Simulation summary

Formula	Symmetry	Case	experiment	Functional	Calculated minimum direct band gap [eV]
chalcopyrite NaPN2	#122	(110) facet, 7.0 Å thin film	-	HSE06+D3(BJ)-ATM	4.369
ZrO2	Pca21	(100) surface, 10.6 Å film	bulk ZrO2 (monoclinic, P21/c): smallest direct gap = 5.3 eV (electron energy loss spectroscopy)	r²SCAN	4.189
CaF2	Fm-3m	(111) surface, 12.6 Å film	bulk CaF2 (Fm-3m): smallest direct gap = 12.1 eV (far-UV reflectance)	GGA-PBEsol	7.055
YScInN3	-	(010) film, about 7 Å thick (on the ordered crystal's own axes), with Bi for the outermost Y	-	GGA-PBE	0.651
SrZn2As2	#164	-	-	HSE	1.096
alpha-quartz silicon dioxide	-	-	SiO2 (P42/mnm): optical gap = 8.75 eV (single crystal, 290 K, optical absorption threshold)	HSE06@PBE	7.875
BN (boron nitride)	#187	2D sheet, 4-layer slab	BN (hexagonal layered, P63/mmc): smallest direct gap = 6.36 eV (film, 300 K, photocurrent excitation spectroscopy)	HSE	5.819
α-sodium metaaluminate	-	-	-	HSE	6.775
In2CS	#160	(11-20) facet, 7.7 Å thin film	-	PBE0	1.881
Li3Bi (lithium bismuthide)	#194	(0001) facet, 4.2 Å thin film	-	PBE+D3(BJ)	0.823
ZrTiN2I2	#25	2D sheet, 1 layer thick	-	LDA	0.425
Cs2RbI3	I4/mmm	-	-	PBE+D3	3.800
anti-CdCl2-type cesium monoxide	-	(11-20) facet, 8.3 Å thin film	bulk Cs2O (R-3m): smallest direct gap = 2.2 eV (powder, 4.2 K, optical absorption)	r²SCAN	1.111
Al3P2As	#44	-	-	GGA-PBEsol	1.443
zinc-blende SiGe	F-43m	(110) surface, 17.6 Å film, hydrogen-capped	-	HSE06@PBE	1.412
LiBeAs	-	(100) slab, about 9 Å thick, orientation given in the ordered crystal's axes, with silver in place of the outermost lithium	-	HSE06@PBE	1.038
GeSnSSe	#160	-	-	GLLB-SC	0.659
3R-molybdenum(IV) sulfide	#160	-	-	r2SCAN+rVV10	1.903
TiSnS4	#74	(110) facet, 12.5 Å thin film	-	HSE	1.350
NbVO5	Pmn21	(100) surface, 3.7 Å film	-	GGA-PBE	2.479
HfSnS4	#74	(110) facet, 10.4 Å thin film	-	r²SCAN	1.435
zinc-blende gallium(III) phosphide	#216	(110) facet, 5.8 Å thin film	bulk GaP (F-43m): smallest direct gap = 2.76 eV (300 K)	LAK	1.320
WSSe	#164	2D sheet, 2-layer slab	WSSe (alloy, P63/mmc): optical gap = 1.77 eV (1 layer, micro-photoluminescence peak)	PBE+D3(BJ)	1.793
In2AlP2As	#156	-	-	GGA-PBE	0.461
WMoSSe3	Pmn21	sheet, 1 layer	-	r2SCAN+D3(BJ)	1.617
MoSSe	#156	2D sheet, 2-layer slab	-	LDA	1.532
ordered MoS1.5Se0.5	#12	-	-	PBE0@PBE	2.571
InI (indium(I) iodide)	-	(001) slab, ≈12-Å-thick layer	-	HSEsol	1.954
β-InSe	P63/mmc	sheet, 1 layer	InSe (P63/mmc): band gap = 1.34 eV (as the energy of the lowest free exciton, at 17 K, by optical absorption, on a single crystal)	HSEsol	2.478
orthorhombic silicon phosphide	#36	-	band gap = 1.71 eV	HSE	1.994
NaNbO3	R3c	(11-20) surface, 8.2 Å film	bulk NaNbO3 (Pbcm): smallest direct gap = 4.45 eV (295 K, spectroscopic ellipsometry)	GGA-PBEsol	2.897
cubic argentous oxide	#224	(111) facet, 8.3 Å thin film	bulk Ag2O (Pn-3m): band gap = 1.2 eV (approximate value)	GGA-PBE	0.521